First-principles data

Q: What does r2SCAN+rVV10 give for antifluorite magnesium germanide (111)?
A: The ionization energy is 3.35 eV.

Q: What does DFT (r2SCAN) give for Gd3Ga2 (P4/mbm, No. 127) (remark: the magnetic order is undecided)?
A: The largest atomic moment is 7.46 μB, the magnetisation is 0.00 T, the size of the spin polarisation at Fermi level is 0.00 % and the lead of parallel spins over the best other order is -1 meV per magnetic atom.

Q: What does r2SCAN+rVV10 give for CsHgBr2Cl (P4/mmm, No. 123)?
A: The shear modulus is 13 GPa and the Young's modulus is 34 GPa.

Task: estimate the DFT (r2SCAN) result for monoclinic thorium dicarbide.
Answer: density 9.05 g/cm³, energy above competing phases -77 meV/atom, cohesive energy 7.45 eV/atom and states at Fermi level 0.34 per eV per atom
As measured, it has a density of 8.96 g/cm³ (monoclinic) and a cohesive energy of 7.35 eV per atom (monoclinic, atomization energy from thermochemical data at 298 K).

Q: What does DFT (r2SCAN) give for FeIr3 (111) (I4/mmm, No. 139)?
A: The work function is 4.92 eV.

Task: estimate the HSE06+D3 result for PbBi2S4 (R-3m, No. 166).
Answer: calculated least direct gap 1.17 eV, calculated band gap with spin-orbit coupling 0.52 eV, density 7.18 g/cm³ and energy above competing phases 41 meV/atom
Experimentally, PbBi2S4 (galenabismuthite, Pnma) has a density of 7.04 g/cm³ (298 K).

Q: What does r2SCAN+U+rVV10 give for VBr3 (vanadium(III) bromide) (P-1, No. 2)?
A: The bulk modulus is 19 GPa.

Q: What does DFT (r2SCAN) give for Sr3FeTiO7 (I4mm, No. 107)?
A: The volume is 12.6 Å³/atom.

Task: estimate the DFT (r2SCAN) result for HfVMo (Imma).
Answer: net magnetic moment 0.00 μB/atom

Task: estimate the DFT (r2SCAN) result for Ag2MgGeS4 (Pc, No. 7).
Answer: formation energy -0.66 eV/atom

Q: What does r2SCAN+U give for LaWBO6 (P2_1, No. 4)?
A: The net magnetic moment is 0.00 μB/atom.

Q: What does DFT (r2SCAN) give for Ti4WIr3 (I4/mmm, No. 139)?
A: The shear modulus is 84 GPa and the Young's modulus is 225 GPa.

Q: What does DD-r2SCANH with spin-orbit coupling give for BaCu2Te2 (Pnma, No. 62)?
A: The excess of the least direct gap over the band gap by DD-r2SCANH is 0.00 eV.

Q: What does hybrid DFT (HSE06) give for Ba2ScSbO6 (Fm-3m, No. 225)?
A: The calculated least direct gap is 5.49 eV.
Experiment gives it a band gap of 4.2 eV (powder, diffuse reflectance).

Q: What does DFT (r2SCAN) give for a neutral S vacancy in La3AsS6 (Cmc21)?
A: The change of the net moment by a vacancy is 0.00 μB.

Task: estimate the the study of a defect (r2SCAN, against HSE06's band edges) result for Zn-site Ag (Ag_Zn) in Cu2ZnSiTe3S (Cm, No. 8).
Answer: defect's formation energy in mid-gap, under the growth that favours it -0.15 eV and defect's formation energy in mid-gap on its cheapest site, under the growth that favours it -0.15 eV

Task: estimate the DFT (r2SCAN) result for Nd2Pd5Ge2 (P4/mmm, No. 123).
Answer: shear modulus 43 GPa and Young's modulus 115 GPa

Task: estimate the r2SCAN (on a learned potential's structures, which DFT didn't relax again where its forces were small, with any size correction from that potential's own relaxations) result for MgZnSnO4 (P4122) (ion: H, by: interstitial, directions: 1).
Answer: migration barrier for interstitial H along the easiest path 0.37 eV

Task: estimate the DFT (r2SCAN) result for HfNiSi2 (P4/nmm, No. 129).
Answer: formation energy -0.62 eV/atom

Q: What does DFT (r2SCAN) give for Ta5Mo2 (I4/mmm)?
A: The density is 15.08 g/cm³, the energy above competing phases is 15 meV/atom, the cohesive energy is 7.42 eV/atom and the states at Fermi level is 1.05 per eV per atom.

Task: estimate the DFT (r2SCAN) result for MgZrPt6 (001) (P4/mmm, No. 123).
Answer: surface energy 1.96 J/m2

Q: What does hybrid DFT (HSE06) give for Cs3Na(O2)4 (I-42m)?
A: The calculated band gap is 2.49 eV.

Q: What does the study of adsorption in HSE06 (starting from r2SCAN+rVV10's structures) give for KSnO2 (010) (P-1, No. 2) (remark: at this coverage)?
A: The adsorption energy of H by HSE06 is 1.16 eV.

Q: What does r2SCAN+rVV10 give for Cu2ZnGeTe3S (130) (Cm, No. 8)?
A: The surface energy is 0.52 J/m2.